orthorhombic ScAlTa2O8 in Cmmm
functional: MACE-MPA-0 (machine-learned potential)
average volume per atom: 11.4 Å³ per atom

rhombohedral Hg3Zn2Se2Te3 in R3m
functional: DFT-PBEsol
average volume per atom: 29.5 Å³ per atom

monoclinic Ti4TaNbMo6 in Cm
functional: AM05
remark: doubtful: it includes the strain energy of another functional's geometry
heat of formation: -0.13 eV/atom

tetragonal Fr5HCl4 in I4/m
functional: DFT-PBEsol
VRH shear modulus G: 6.22 GPa
Young's modulus E in the Hill approximation: 16.04 GPa
elastic stiffness coefficient c11: 26.64 GPa
elastic stiffness coefficient c12: 7.18 GPa
elastic stiffness coefficient c13: 3.80 GPa

Zr2GeC in R3m
functional: DFT-HSE06
remark: without LO-TO splitting
highest optical phonon frequency at Γ: 584 1/cm

RhNiCuSn in F-43m
functional: DFT (LDA)
electronic density of states near the Fermi level (within about 0.2 eV): 0.611 states/eV per atom
⟨v_F⟩: 4.514 10⁵ m/s

chalcopyrite CuInSe2, biaxial ε_∥ = +0.8%, (110) plane
functional: PET-OMat-S (machine-learned potential)
average volume per atom: 25.6 Å³ per atom
expt.: unstrained CuInSe2 (I-42d): volume = 24.30 Å³/atom (293 K, diffraction)

rhombohedral ZnZrO3 in R-3
functional: PET-OMat-S (machine-learned potential)
lowest optical phonon frequency at Γ (imaginary shown as negative): 112.4 1/cm
orientation-averaged phonon thermal conductivity at 300 K: 3.257 W/(m·K)
phonon thermal conductivity κ_ph in the plane normal to c at 300 K: 3.487 W/(m·K)
κ_L along the c axis at 300 K: 2.797 W/(m·K)
average lattice thermal conductivity of the isotopically pure crystal at 300 K: 3.273 W/(m·K)

tetragonal CuHg2AlTe4 in I-42m
functional: DFT (LDA)
average volume per atom: 29.4 Å³ per atom

tetragonal PtNiSi in P4_2/mmc
functional: MACE-MPA-0 (machine-learned potential)
heat of formation: -0.55 eV/atom

tetragonal La2O2BrI in P4mm
functional: r2SCAN+D3(BJ)
average volume per atom: 24.0 Å³ per atom

MgZn5S2Te4 in P3m1
functional: DFT-PBEsol
average volume per atom: 25.7 Å³ per atom